cadmoselite (cadmium selenide) by LDA => atomic volume 27.0 Å³/atom [expt.: volume = 28.05 Å³/atom (diffraction)]
Zn₂SSe (space group Pmn2₁), +1.6% biaxial strain in the (010) plane by r²SCAN => atomic volume 21.5 Å³/atom
NbMoCo₆ (space group P6̄m2), -2.4% uniaxial strain along [11-20] by PBE => atomic volume 11.6 Å³/atom
Cu₂InAlO₄ (space group P6̄m2) by PET-OMat-S (machine-learned potential) => atomic volume 12.2 Å³/atom
rock-salt gallium nitride by PBE => atomic volume 9.8 Å³/atom [expt.: GaN (P63mc): volume = 11.52 Å³/atom (diffraction)]
Al₃PAs₂ (space group Imm2) by revPBE => atomic volume 23.0 Å³/atom
GaAl₂Sb₃ (space group Cc) by MACE-MPA-0 (machine-learned potential) => atomic volume 29.9 Å³/atom
1T-SnSSe, +1.2% uniaxial strain along [11-20] by PBEsol+D3 => atomic volume 23.5 Å³/atom
CdSn₃Cu₂O₆ (space group P4mm), -0.75% biaxial strain in the (001) plane by PBE+D3(BJ) => atomic volume 14.7 Å³/atom
WMoCo₆ (space group P6̄m2), +1% biaxial strain in the (0001) plane by PBEsol => atomic volume 11.3 Å³/atom
Sn₆CSi₃ (space group Cm) by r²SCAN => atomic volume 25.7 Å³/atom
LaYAl₂S₆ (space group R32), -1.2% biaxial strain in the (0001) plane by CHGNet 0.3.0 (machine-learned potential) => atomic volume 20.1 Å³/atom